Simulation summary

* Pd2GaSi (P63/mmc): r²SCAN magnetic moment 0.00 Bohr magnetons per atom
* PdCo2MnN (P4mm, #99): r²SCAN magnetic moment 0.00 Bohr magnetons per atom
* UThF9 (P422, #89): r²SCAN calculated minimum direct energy gap 0.84 eV
* Cr2HF7 (Aem2, #39): r2SCAN+U maximum local magnetic moment 2.39 Bohr magnetons, saturation magnetization 0.00 T, energy advantage of parallel spin alignment over the best alternative arrangement -15 meV per magnetic atom
* Ni4Au2Si7 (C2/m): r²SCAN E_f -0.33 eV per atom
* KAgCO3 (Ibca): r2SCANh calculated minimum direct energy gap 3.57 eV, density ρ 3.99 g/cm3, decomposition energy (negative if stable) -37 meV/atom; vs measured: KAgCO3 (phase not stated): density = 3.769 g/cm³
* LuSr2F7 (I4mm, #107): r²SCAN magnetic moment 0.00 Bohr magnetons per atom
* ScCaNaF6 (P-3, #147): r²SCAN V/N 11.1 A^3/atom
* TiSnF8 (P4/mmm), start: r²SCAN: GW (G₀W₀@r2SCAN) calculated band-gap energy 6.78 eV
* AlKS2 (C2/c, #15): HSEsol calculated band-gap energy 4.45 eV
* lutetium oxyfluoride (Pca2_1, #29): r²SCAN magnetic moment 0.00 Bohr magnetons per atom
* potassium diuranate (Amm2, #38), no spin: r2SCAN+U V/N 17.3 A^3/atom; vs measured: K2U2O7 (P21): volume = 15.93 Å³/atom (diffraction)
* Na2IrO4 (P2/c): r²SCAN magnetic moment 0.00 Bohr magnetons per atom
* manganese sesquioxide (C2/m, #12): r2SCAN+rVV10 density ρ 4.98 g/cm3, cohesive energy 5.02 eV per atom; vs measured: Mn2O3 (bixbyite, Ia-3): density = 5.027 g/cm³ (X-ray density from cell volume, diffraction); Mn2O3 (phase not stated): cohesive energy = 2267.9 kJ/mol (298 K)
* ZrSnF6 (P2/c): HSE calculated band-gap energy 5.03 eV
* germanium (Fmmm, #69): GGA-PBE magnetic moment 0.00 Bohr magnetons per atom
* HoRhO3 (Pnma): GGA-PBE density ρ 9.10 g/cm3, decomposition energy (negative if stable) -15 meV/atom
* TlMnZrF7 (Cmcm): GGA-PBE V/N 15.8 A^3/atom; vs measured: TlMnZrF7 (P21/m): volume = 15.17 Å³/atom (293 K, diffraction)
* cadmium orthosilicate (Fddd, #70): GGA-PBE V/N 13.0 A^3/atom
* AgAlSnS4 (Imma): HSE calculated band-gap energy 1.41 eV
* BiPoF (R3m, #160): HSE calculated minimum direct energy gap 1.35 eV
* Ag3CrO4F (P-43m): HSE calculated minimum direct energy gap 2.78 eV
* Rb2TlInF6 (Fm-3m): HSE calculated band-gap energy 5.07 eV
* Eu2AsBr (R-3m, #166): GGA-PBE V/N 30.6 A^3/atom